| Formula | Symmetry | System | Theory | Remark | Result | expt. |
|---|---|---|---|---|---|---|
| MnNi6Ga | P4/mmm | Fe substituting for Mn, 1 in 4 | PBEsol | - | lattice constant a 3.522 Å; lattice constant c 6.986 Å; mean distance from the doped site to its 12 nearest neighbours 2.465 Å; change in volume per atom -0.155 % | - |
| NbMoCo₅Al | Amm2, orthorhombic | - | r2SCAN | - | lattice constant a 4.138 Å; lattice constant b 5.274 Å; lattice constant c 8.755 Å; density 8.873 g/cm³; mean distance to the nearest neighbour 2.455 Å; mean distance from Nb to its 12 nearest neighbours 2.586 Å | - |
| SrY₄In₅ | P4/mmm, tetragonal | - | r2SCAN | - | lattice constant a 3.820 Å; lattice constant c 19.01 Å; density 6.088 g/cm³; mean distance to the nearest neighbour 3.273 Å; shortest distance between two atoms 3.235 Å | - |
| Ag₃PSe₄ | Pmn2₁, orthorhombic | Sn_P center, 1/4 substitution | r2SCAN | - | lattice constant a 8.008 Å; lattice constant b 7.407 Å; lattice constant c 6.721 Å; mean distance from the doped site to its 4 nearest neighbours 2.535 Å; change in volume per atom 2.216 % | - |
| Mn2CoGa | F-43m | Ti substituting for Co, 12.5% Ti | r2SCAN | doubtful | lattice constant a 5.924 Å; mean distance from the doped site to its 8 nearest neighbours 2.662 Å; change in volume per atom 1.578 % | - |
| AuInTe2 | P21 | As substituting for Te (4-fold site), 1 in 16 | PBEsol | - | lattice constant a 6.521 Å; lattice constant b 4.440 Å; lattice constant c 7.745 Å; mean distance from the doped site to its 4 nearest neighbours 2.628 Å; change in volume per atom -1.743 % | - |
| AgGaPtO₄ | Imma, orthorhombic | Mg_Ag center, 1/4 substitution | r2SCAN | - | lattice constant a 5.985 Å; lattice constant b 6.398 Å; lattice constant c 8.694 Å; mean distance from the doped site to its 4 nearest neighbours 2.049 Å; change in volume per atom -1.629 % | - |
| La₃Ag₃In | P1̄, triclinic | Au_Ag center (next to 1 Ag, 1 In and 7 La), 1/12 substitution | r2SCAN | - | lattice constant a 4.605 Å; lattice constant b 6.095 Å; lattice constant c 15.27 Å; mean distance from the doped site to its 9 nearest neighbours 3.208 Å; change in volume per atom -0.341 % | - |
| Ti₅Sn₃ | P6₃/mcm, hexagonal | - | r2SCAN | - | lattice constant a 8.041 Å; lattice constant c 5.423 Å | a = 8.047, c = 5.451 Å (X-ray diffraction) |
| Zr₃ZnIn₂ | P4/mmm, tetragonal | - | r2SCAN | - | lattice constant a 3.114 Å; lattice constant c 12.82 Å | - |
| güggenite (MgCu₂O₃) | - | - | r2SCAN | - | lattice constant a 4.014 Å; lattice constant b 9.363 Å; lattice constant c 3.183 Å | a = 4, b = 9.35, c = 3.19 Å (diffraction, on the paper's own axes) |
| NaCuHf2Se5 | P21/m | Mg substituting for Cu, 1 in 4 | r2SCAN | - | lattice constant a 3.807 Å; lattice constant b 16.38 Å; lattice constant c 7.166 Å; mean distance from the doped site to its 4 nearest neighbours 2.483 Å; change in volume per atom 0.961 % | - |